First-principles data

Q: What does r2SCAN give for DyLiO8W2 (P2/c, no. 13)?
A: The mean atomic volume is 12.1 Å3/atom.

Q: What does r2SCAN give for SrPbGeO5 (C2/c)?
A: The crystallographic density D_x is 6.46 g/cc, the decomposition energy (negative if stable) is -15 meV atom⁻¹ and the E_coh is 4.79 eV per atom.

Task: estimate the r2SCAN result for Ba2F4MoO3 (Cc, no. 9).
Answer: crystallographic density D_x 5.25 g/cc, decomposition energy (negative if stable) -28 meV atom⁻¹ and E_coh 5.54 eV per atom

Task: estimate the r2SCAN result for the Al5Pd2Sr (011) surface (Immm, no. 71).
Answer: work function 2.85 eV

Q: What does RPBE give for the AlHo2Si2 (121) surface (Immm, no. 71)?
A: The ΔE_H (RPBE) is -0.42 eV.

Task: estimate the r2SCAN+rVV10 result for stannite Cu2HgSnTe4.
Answer: crystallographic density D_x 6.67 g/cc, decomposition energy (negative if stable) 2 meV atom⁻¹, E_coh 2.95 eV per atom and electronic density of states at the Fermi level N(E_F) 0.03 per eV per atom
When Cu2HgSnTe4 (I-42m) is measured, the density is 6.81 g/cm³ (tetragonal, calculated from X-ray cell).

Q: What does r2SCAN+rVV10 give for YSb3Se6 (P21/m) (no spin)?
A: The ΔE_f is -0.74 eV per atom.

Q: What does HSE06+D3 give for ordered Sn0.2Ge0.8Te0.8Se0.2 (R3m, no. 160)?
A: The calculated energy gap is 0.66 eV.

Q: What does r2SCAN give for the (11-20) surface of GdNi5 (P6/mmm)?
A: The surface formation energy is 2.10 J/m2.

Q: What does RPBE give for the Nb3W5 (110) surface (Im-3m, no. 229)?
A: The ΔE_H (RPBE) is -0.82 eV, the *OH adsorption energy ΔE from RPBE is -1.333 eV and the DFT-RPBE adsorption energy of atomic hydrogen minus that of OH is 0.51 eV.

Q: What does PBEsol give for InZr3N2 (P63/mmc)?
A: The magnetic moment per atom is 0.00 μB/atom.

Q: What does r2SCAN give for CsCl-type MnNi?
A: The crystallographic density D_x is 7.57 g/cc, the decomposition energy (negative if stable) is -65 meV atom⁻¹, the E_coh is 4.22 eV per atom and the electronic density of states at the Fermi level N(E_F) is 0.49 per eV per atom.

Task: estimate the PBEsol result for CNTh2 (R-3m, no. 166).
Answer: magnetic moment per atom 0.00 μB/atom

Q: What does HSE06 give for AlLi4O6Sb (C2, no. 5)?
A: The calculated minimum direct band gap is 6.20 eV.

Q: What does r2SCAN give for interstitial cobalt (Co_{i}) in MAX-phase CGaZr2 (remark: with the framework broken)?
A: The Co binding energy (one added atom) is 0.01 eV.

Task: estimate the r2SCAN result for the AsGe2Ta5 (211) surface (I4/mcm, no. 140).
Answer: surface formation energy 1.90 J/m2

Q: What does LDA give for the AgCu2La2 (111) surface (Cmmm, no. 65)?
A: The surface formation energy is 1.09 J/m2.

Task: estimate the r2SCAN result for the Ga2Ge3Sc3 (001) surface (Cmcm, no. 63).
Answer: surface formation energy 0.82 J/m2

Task: estimate the r2SCAN result for Ir3Zn (Imm2, no. 44).
Answer: calculated energy gap 0.00 eV

Q: What does r2SCAN give for MgRhSb (F-43m)?
A: The crystallographic density D_x is 6.93 g/cc, the decomposition energy (negative if stable) is 31 meV atom⁻¹, the E_coh is 3.81 eV per atom and the electronic density of states at the Fermi level N(E_F) is 0.56 per eV per atom.

Task: estimate the r2SCAN result for IrO6Pb2 (Pnnm, no. 58) (remark: the magnetic order is undecided).
Answer: largest local moment 0.51 μ_B, spontaneous magnetization 0.00 T, absolute value of the spin polarization at E_F 0.00 % and energy of the lowest non-ferromagnetic order relative to the ferromagnetic state -1 meV per magnetic atom

Task: estimate the r2SCAN+rVV10 result for MoAl15Bi8As8 (C2).
Answer: mean atomic volume 26.9 Å3/atom

Q: What does r2SCAN give for the HfN5Y4 (101) surface (C2/m, no. 12)?
A: The surface formation energy is 1.24 J/m2.

Q: What does r2SCAN+rVV10 give for BeO4S (I-4, no. 82)?
A: The mean atomic volume is 11.2 Å3/atom.
Experiment gives it a volume of 11.59 Å³/atom (diffraction).

Q: What does r2SCAN+rVV10 give for Tl2PbS2 (R-3m)?
A: The mean atomic volume is 28.5 Å3/atom.

Q: What does r2SCAN give for Nb2Si (I4/mcm, no. 140)?
A: The weighted surface energy of the Wulff shape is 2.547 J/m2, the flatness of the Wulff construction is 1.12, the crystal elongation from the Wulff construction is 1, the degree of sphericity of the equilibrium crystal habit is 0.97 and the 5 nm particle formation energy is -0.311 eV per atom.

Q: What does r2SCAN give for the (10-14) surface of LaNiAs (P63/mmc) (no spin)?
A: The work function is 3.25 eV.

Q: What does the study of a defect (r2SCAN+rVV10, against HSE06's band edges) give for B on Si's site in SiSeS (P21/c)?
A: The dopant E_form (mid-gap Fermi level) is 0.44 eV.

Task: estimate the r2SCAN result for NbPV (Pnma, no. 62).
Answer: bulk modulus 227 GPa

Task: estimate the r2SCAN result for BaHgSe2 (Pmc21, no. 26).
Answer: crystallographic density D_x 6.47 g/cc, decomposition energy (negative if stable) -24 meV atom⁻¹ and E_coh 3.25 eV per atom

Q: What does HSE06 give for Ba2Ge2MnO7 (P-421m, no. 113)?
A: The calculated energy gap is 3.56 eV.

Q: What does PBEsol give for CsGaSe3 (P21/c, no. 14)?
A: The mean atomic volume is 31.6 Å3/atom.
When it is measured, the volume is 32.34 Å³/atom (diffraction).